First-principles data

We ran PBE+D3(BJ) on HfSnP2Cl2 (Pm) and found that its mean atomic volume is 21.8 Å3/atom.
We ran GGA-PBEsol on TiZr₂NbSi₄ (Pmmm, orthorhombic) ((001) biaxial strain, ε = -2.4%) and found that its mean atomic volume is 15.8 Å3/atom.
We ran SevenNet-0 (machine-learned potential) on La₂YAlO₆ (P4/mmm, tetragonal) and found that its mean atomic volume is 13.7 Å3/atom.
We ran r²SCAN on HfWN₂ (P-6m2, hexagonal) ((0001) biaxial strain, ε = +3%) and found that its mean atomic volume is 11.2 Å3/atom.
When rutile stannic oxide (P4₂/mnm, tetragonal) is calculated with rigid-ion Morse (force field), the mean atomic volume is 12.0 Å3/atom. Measurements on it find a volume of 11.92 Å³/atom (diffraction).
We ran PET-MAD-S 1.6 (machine-learned potential) on Sn₂GeSiO₈ (P2/m, monoclinic) ((001) biaxial strain, ε = +0.75%) and found that its mean atomic volume is 10.3 Å3/atom.
We ran GGA-PBE on NaTi₂O₃ (P-3m1, trigonal) (uniaxial strain ∥ [11-20]: -2.4%) and found that its mean atomic volume is 10.4 Å3/atom.
When Ga₂Cu (P4/mmm, tetragonal) is calculated with r²SCAN, the mean atomic volume is 16.3 Å3/atom. Experimentally, Ga2Cu (P4/mmm) has a volume of 15.59 Å³/atom (diffraction).
When Cu₂SiO₄ (I4₁/amd, tetragonal) ((001) biaxial strain, ε = +0.8%) is calculated with GGA-PBE, the mean atomic volume is 11.4 Å3/atom.
When β-magnesium hydride (Pa-3, cubic) is calculated with GGA-PBE, the mean atomic volume is 9.3 Å3/atom. Experimentally, MgH2 (P42/mnm) has a volume of 10.27 Å³/atom (diffraction).
When PbCdS₂ (R3m, rhombohedral) (at 6 gigapascals) is calculated with PET-OMat-S (machine-learned potential), the mean atomic volume is 27.1 Å3/atom.
We ran GGA-PBE on FeCo₇ (Fmmm, orthorhombic) and found that its mean atomic volume is 11.0 Å3/atom.
We ran PET-OMAD-S (machine-learned potential) on PdNiSi₂ (P2₁/m, monoclinic) ((001) biaxial strain, ε = -1%) and found that its mean atomic volume is 13.1 Å3/atom.
We ran optB88-vdW on InGa₃SeS₃ (P3m1, trigonal) and found that its mean atomic volume is 24.6 Å3/atom.
When Sc3InAlN5 (Cm) (+2.4% biaxial strain in the (100) plane) is calculated with r²SCAN, the mean atomic volume is 11.5 Å3/atom.
When MoSeTe (P-6m2, hexagonal) ((0001) biaxial strain, ε = -3%) is calculated with rVV10, the mean atomic volume is 22.8 Å3/atom.